Simulation summary

Ba$_{3}$TiO$_{5}$ [I4/mcm], at 4 gigapascals by DFT (PBE) (remark: doubtful) => CBM effective mass 1.35 m₀
cubic K$_{2}$TeCl$_{6}$ [Fm$\bar{3}$m] by DFT-LDA => CBM effective mass 0.50 m₀
Cd$_{6}$MgSeTe$_{6}$ [Cm] by MS2 => CBM effective mass 0.10 m₀
AlB$_{3}$N$_{4}$ [P$\bar{4}$m2], (110) plane strained biaxially by +1.5% by DFT (PBE) => CBM effective mass 0.49 m₀
Sr2LaRuO6 [#148], (11-20) in-plane biaxial strain of +3% by DFT (PBEsol) (remark: doubtful: the gap is so narrow that the bands may be inverted) => CBM effective mass 0.78 m₀
ordered CaBr$_{1.5}$Cl$_{0.5}$ [Pm], +2.4% [001] uniaxial strain, lateral dimensions fixed by DFT (PBEsol) => CBM effective mass 0.67 m₀
ScGa$_{2}$AlO$_{6}$ [R3] by DFT (PBE) => CBM effective mass 0.37 m₀
alpha-Ga$_{2}$O$_{3}$, -1.5% axial strain in the [1$\bar{1}$00] direction by DFT-LDA => CBM effective mass 0.24 m₀; vs experiment: Ga2O3 (alpha (corundum, rhombohedral), R-3c): electron mass = 0.316 m_e (film, along c, infrared ellipsometry)
AlBN2 [P-3m1], at 1 GPa by PBE+D3(BJ) => CBM effective mass 0.76 m₀
Ba$_{3}$CdTa$_{2}$O$_{9}$ [P$\bar{3}$m1] by DFT (PBE) => CBM effective mass 0.95 m₀
ordered Ga$_{0.2}$Al$_{0.8}$Sb [R3m], (0001) plane strained biaxially by -0.75% by DFT (PBE) => CBM effective mass 0.06 m₀
PtPdS$_{4}$, freestanding sheet, both in-plane lattice constants changed by -1.5% by rev-vdW-DF2 (remark: doubtful) => CBM effective mass 0.43 m₀
Ga$_{2}$AlAsSb$_{2}$ [P3m1] by DFT-LDA => CBM effective mass 0.05 m₀
Ca$_{2}$HfZrO$_{6}$ [Fm$\bar{3}$m], at 3 gigapascals by DFT (PBEsol) => CBM effective mass 0.49 m₀
ordered Sn$_{0.2}$Si$_{0.8}$C [Imm2], (001) plane strained biaxially by +0.5% by mBJ (remark: doubtful) => CBM effective mass 0.33 m₀
Tl$_{2}$SnSe$_{3}$ [P$\bar{1}$] by DFT (PBEsol) => CBM effective mass 0.26 m₀
Ga2SeS [P-6m2] by PBE+D3(BJ) => CBM effective mass 0.16 m₀
YInAlN3 [P3m1], -3% biaxial strain in the (0001) plane by WC => CBM effective mass 0.42 m₀
ordered W$_{0.75}$Mo$_{0.25}$O$_{3}$ [P4], (001) plane strained biaxially by -3% by r2SCAN+rVV10 (remark: doubtful) => CBM effective mass 0.30 m₀
CsCl-type CsI by PBEsol+SOC => CBM effective mass 0.28 m₀; vs experiment: electron mass = 0.96 m_e (CsCl type, polaron mass)
ordered AlP$_{0.25}$As$_{0.75}$ [R3m] by DFT (r2SCAN) => CBM effective mass 0.33 m₀
TeBr$_{2}$ [P4$_{2}$/mnm], lattice parameters set to TeI$_{2}$ values by r2SCAN+D3(BJ) => CBM effective mass 0.51 m₀
Ga4Al2P5As [Cm], +1% biaxial strain in the (001) plane by DFT (PBEsol) => CBM effective mass 0.28 m₀
smithsonite (ZnCO3) [R-3c], +0.5% biaxial strain in the (0001) plane by DFT (PBEsol) => CBM effective mass 0.67 m₀
CaCdZn2O4 [Amm2], +3% biaxial strain in the (010) plane, other dimensions held by PBEsol+SOC => CBM effective mass 0.19 m₀
BaLi$_{2}$SnSe$_{4}$ [P$\bar{4}$2c] by DFT (PBE) => CBM effective mass 0.22 m₀
Al$_{5}$P$_{2}$As$_{2}$Sb [R3m] by PBE+D3(BJ) => CBM effective mass 0.33 m₀
In2Si2O7 [C2/m], -1% biaxial strain in the (001) plane by DFT (PBE) => CBM effective mass 0.34 m₀
ordered Sn$_{0.5}$Si$_{0.5}$O$_{2}$ [I$\bar{4}$], lattice parameters set to GeSiO$_{4}$ values by DFT (PBEsol) => CBM effective mass 0.53 m₀
AlB$_{2}$P$_{3}$ [P3m1], +1% axial strain in the [0001] direction by GLLB-SC => CBM effective mass 0.39 m₀
ordered CdS$_{0.6}$Se$_{0.4}$ [R3m], (0001) plane strained biaxially by +2% by DFT-LDA => CBM effective mass 0.06 m₀
Ga$_{6}$AlInP$_{8}$ [Pm] by DFT (PBE) => CBM effective mass 0.12 m₀